Calculated properties

Experimentally, Ti2AlN (P63/mmc) has a shear modulus of 112 GPa (ultrasonic pulse echo), a Young's modulus of 277 GPa (ultrasonic pulse echo) and a Poisson's ratio of 0.18 (MAX phase, hexagonal). Within PBE0, Ti2AlN MAX phase is found to have a G (polycrystalline average) of 136 GPa, a tensile modulus (isotropic) of 324 GPa, an isotropic Poisson's ratio of 0.196, an elastic constant C11 of 366 GPa, an elastic constant C12 of 78.6 GPa and an elastic constant C13 of 97.0 GPa.